First-principles data

## monoclinic zinc molybdenum nitride Zn3MoN4 (space group P21, no. 4)
WC results
electron effective mass m*: 0.91 mₑ

## monoclinic ordered Hf0.5Zr0.25Ti0.25N (space group Cm, no. 8), under biaxial strain of +3% in the (010) plane, other dimensions fixed
DFT-PBEsol results
⟨dNN⟩: 2.236 Å
minimum distance from Hf to its nearest neighbors: 2.224 Å
maximum distance from Hf to its first-shell neighbors: 2.334 Å

## PdNiSi4 (space group R-3m)
DFT-PBEsol results
E_f: -0.35 eV atom⁻¹

## trigonal CdHgAsCl (space group P3m1, no. 156)
MACE-MPA-0 (machine-learned potential) results
E_f: -0.29 eV atom⁻¹

## Ni7Al2Sn2 (space group P-6m2)
DFT-PBEsol results
remark: doubtful: it includes the strain energy of another functional's geometry
E_f: -0.27 eV atom⁻¹

## hexagonal manganese(II) telluride
MACE-MPA-0 (machine-learned potential) results
average volume per atom: 23.9 Å3/atom
experimental value: volume = 24.89 Å³/atom (diffraction)

## cubic zirconium mononitride (space group Fm-3m, no. 225), using the TiN cell parameters
DFT-PBEsol results
density of electronic states g(E) within roughly 0.2 eV on either side of the Fermi level: 0.256 states/eV per atom
mean magnitude of the group velocity on the Fermi surface: 12.28 10⁵ m/s
Voigt–Reuss–Hill shear modulus: 268.1 GPa
Hill-averaged Young's modulus: 710.2 GPa
single-crystal elastic constant C11: 1522 GPa
single-crystal elastic constant C12: 249.3 GPa
experimental value: unstrained ZrN (NaCl type, Fm-3m): shear modulus = 159 GPa; unstrained ZrN (fcc, Fm-3m): Young's modulus = 510 GPa

## monoclinic ordered Hf0.5Zr0.5N (space group C2/m, no. 12)
PET-OMat-S (machine-learned potential) results
E_f: -1.77 eV atom⁻¹

## orthorhombic lead titanium tin oxide Pb2TiSnO6 (space group Pmm2, no. 25), strained +3.38% in shear between [100] and [001]
DFT-PBEsol results
directionally averaged hole effective mass (harmonic mean): 0.572 mₑ
E_strained − E_unstrained: 0.473 meV/atom
tangential stress: 1.297 GPa

## GeSc2SeTe3, sheet
PET-MAD-S 1.6 (machine-learned potential) results
E_f: -1.11 eV atom⁻¹

## rhombohedral Zn2TiGeO6 (space group R3, no. 146)
DFT-PBE results
εs: 22.6

## rhombohedral PbSnPBi (space group R3m, no. 160), under 4 GPa pressure
r2SCAN+rVV10 results
density of electronic states g(E) within roughly 0.2 eV on either side of the Fermi level: 0.332 states/eV per atom

## cubic palladium disulfide
PBE+D2 results
density of electronic states g(E) within roughly 0.4 eV on either side of the Fermi level: 0.584 states/eV per atom

## rutile VO2 (space group P42/mnm), spins alternating (101) planes
DFT-PBEsol results
mass per unit volume: 4.804 g/cm^3
⟨dNN⟩: 1.897 Å
experimental value: VO2 (C4 (rutile type), P42/mnm): density = 4.65 g/cm³

## monoclinic tantalum vanadium oxide TaVO5 (space group Pm, no. 6)
DFT-PBEsol results
calculated minimum direct band gap: 1.323 eV

## trigonal magnesium silicon nitride (space group P3m1, no. 156)
DFT-PBE results
single-crystal elastic constant C33: 313.4 GPa
single-crystal elastic constant C44: 59.82 GPa
Poisson's ratio (Voigt–Reuss–Hill average): 0.268
isotropic aggregate VP: 9.281 km s⁻¹
shear sound speed (polycrystalline): 5.223 km s⁻¹
Debye temperature derived from elastic moduli: 775.9 K
experimental value: MgSiN2 (Pna21): Poisson's ratio = 0.237 (ceramic), longitudinal speed of sound = 10.33 km/s (polycrystal), transverse speed of sound = 5.99 km/s (polycrystal), Debye temperature = 900 K (polycrystal, from elastic constants)

## Li2CuClBr2 (space group P3m1)
DFT-PBE results
remark: doubtful
⟨dNN⟩: 2.550 Å

## Cd2MgS3 (space group P3m1), +1.2% biaxial strain in the (0001) plane
PET-OMat-S (machine-learned potential) results
average volume per atom: 25.5 Å3/atom

## YZrPt2 (space group Amm2)
DFT-PBEsol results
average volume per atom: 19.9 Å3/atom

## monoclinic ZrGeSi (space group C2/c, no. 15), -2.4% uniaxial strain parallel to [001]
DFT-PBEsol results
density of electronic states g(E) within roughly 0.2 eV on either side of the Fermi level: 0.316 states/eV per atom
E_strained − E_unstrained: 9.182 meV/atom
uniaxial stress σ (positive in tension): -7.234 GPa

## tetragonal lanthanum lutetium gallium oxide LaLuGa2O6 (space group P4/mmm, no. 123)
SevenNet-0 (machine-learned potential) results
remark: without LO-TO splitting
highest optical phonon frequency at Γ: 754 cm^-1

## trigonal ordered ZnSe0.5Te0.5 (space group P3m1, no. 156), under 4 GPa pressure
DFT-PBEsol results
lowest q = 0 optical phonon frequency ν_opt (minus sign if imaginary): 36.80 cm^-1

## tetragonal hafnium tantalum carbide HfTaC2 (space group P4/mmm, no. 123), using the VTaC2 cell parameters
DFT-PBEsol results
density of electronic states g(E) within roughly 0.2 eV on either side of the Fermi level: 0.244 states/eV per atom
mean magnitude of the group velocity on the Fermi surface: 8.358 10⁵ m/s
Voigt–Reuss–Hill shear modulus: 304.9 GPa
Hill-averaged Young's modulus: 763.7 GPa
single-crystal elastic constant C11: 886.8 GPa
single-crystal elastic constant C12: 456.6 GPa
experimental value: unstrained HfTaC2 (alloy, Fm-3m): Young's modulus = 559.3 GPa

## orthorhombic Li2HOI (space group Pnma, no. 62), strained +5.4% in shear between [100] and [010]
LAK results
calculated band gap Eg: 4.78 eV